Computed values

Task: estimate the r2SCAN result for PaLiSe2 (R-3m).
Answer: largest local spin moment inside an integration sphere 1.24 μ_B

Task: estimate the r2SCAN result for ScCoPdSn (F-43m).
Answer: largest local spin moment inside an integration sphere 1.71 μ_B

Q: What does r2SCAN give for In4Mn (Im-3m)?
A: The largest local spin moment inside an integration sphere is 3.16 μ_B.

Q: What does r2SCAN give for CuCo2V (Fm-3m)?
A: The largest local spin moment inside an integration sphere is 1.54 μ_B.

Task: estimate the r2SCAN result for MnBaPF (P4/nmm).
Answer: largest local spin moment inside an integration sphere 3.85 μ_B

Q: What does r2SCAN give for Sr2AgP2O8 (C2/m)?
A: The largest local spin moment inside an integration sphere is 0.44 μ_B.

Task: estimate the r2SCAN result for Sn6Hf5Sc5 (Amm2).
Answer: largest local spin moment inside an integration sphere 0.16 μ_B, splitting between spin-up and spin-down bands averaged over the top 1 eV of filled states 0.005 eV and average spin splitting in the lowest 1 eV of unoccupied states 0.010 eV

Q: What does r2SCAN+U give for Cr2NiO6 (P-1)?
A: The largest local spin moment inside an integration sphere is 1.63 μ_B.

Task: estimate the r2SCAN result for Pd5MnMg2 (Pbam).
Answer: largest local spin moment inside an integration sphere 4.12 μ_B, splitting between spin-up and spin-down bands averaged over the top 1 eV of filled states 0.036 eV, average spin splitting in the lowest 1 eV of unoccupied states 0.084 eV, max. current spin polarization P_max 9 % and ΔE (lowest non-altermagnetic order minus lowest altermagnetic order) 6.2 meV per magnetic atom

Task: estimate the r2SCAN result for IrAgF7 (Pnma).
Answer: largest local spin moment inside an integration sphere 0.92 μ_B and ΔE (lowest non-altermagnetic order minus lowest altermagnetic order) -8.5 meV per magnetic atom

Q: What does r2SCAN+U give for ferric arsenate (Pmn2_1)?
A: The largest local spin moment inside an integration sphere is 3.99 μ_B and the ΔE (lowest non-altermagnetic order minus lowest altermagnetic order) is -4.6 meV per magnetic atom.
Experiment gives FeAsO4 (P21/c) an ordered moment of 4.01 μB (for Fe, 4.2 K, time-of-flight neutron powder diffraction).

Task: estimate the r2SCAN result for Ga3CuV12 (Pmmm).
Answer: largest local spin moment inside an integration sphere 1.05 μ_B, splitting between spin-up and spin-down bands averaged over the top 1 eV of filled states 0.028 eV, average spin splitting in the lowest 1 eV of unoccupied states 0.033 eV and max. current spin polarization P_max 10 %

Task: estimate the r2SCAN result for FeSc2Si2 (Immm).
Answer: largest local spin moment inside an integration sphere 1.94 μ_B

Task: estimate the r2SCAN result for CoBa3ON2 (P4/mmm).
Answer: largest local spin moment inside an integration sphere 2.03 μ_B

Task: estimate the r2SCAN result for FeW3V4 (P4/mmm).
Answer: largest local spin moment inside an integration sphere 2.40 μ_B

Task: estimate the r2SCAN result for Cr2MoSi (P4_2/mmc).
Answer: largest local spin moment inside an integration sphere 1.85 μ_B